Formula & Space group & Case & Theory & Remark & Result & experiment \\
\hline
ordered Cd$_{0.5}$Hg$_{0.5}$Se & P-4m2 & cell parameters taken from CdHgS$_{2}$ & PW91 & without LO-TO splitting & top zone-centre optical mode 216 cm^-1 & - \\
barium lead iron oxide BaPbFeO$_{3}$ & Imm2 & at p = 2.5 GPa & PBEsol & doubtful & density of states within about 0.2 eV of the Fermi energy 0.303 states/eV per atom; spin polarisation of the electronic states near the Fermi level -62.79 % & - \\
Pd$_{6}$GeSi$_{2}$ & P-62m & +0.5% strain applied along the [11-20] axis & r2SCAN & - & lattice parameter a 6.546 Å; cell length c 3.510 Å; D$_{calc}$ 9.752 g/cc; mean nearest-neighbour (NN) spacing 2.478 Å; shortest Ge–neighbor distance in the first coordination shell 2.507 Å; maximum distance from Ge to its first-shell neighbors 2.604 Å & - \\
Fe (iron) & I4/mmm & under biaxial strain of +2% in the (001) plane, other dimensions fixed & PBE & - & mean nearest-neighbour (NN) spacing 2.467 Å; shortest Fe–neighbor distance in the first coordination shell 2.467 Å; maximum distance from Fe to its first-shell neighbors 2.536 Å & - \\
Ag$_{2}$PbGeTe$_{4}$ & Ama2 & - & optB88-vdW & - & CBM effective mass 0.61 m0 & - \\
Sb2Te3 & R-3m & -1% biaxial strain in the (0001) plane & PBE+D3(BJ) & - & V/N 31 Å^3/atom & unstrained Sb2Te3 (R-3m): volume = 31.97 Å³/atom (302 K, diffraction) \\
ordered Cd$_{0.5}$Hg$_{0.5}$Te & P3m1 & at p = 1 GPa & Stillinger-Weber (force field) & without LO-TO splitting & top zone-centre optical mode 202 cm^-1 & - \\
La2S2Te & P-3m1 & - & r2SCAN & - & V/N 30 Å^3/atom & - \\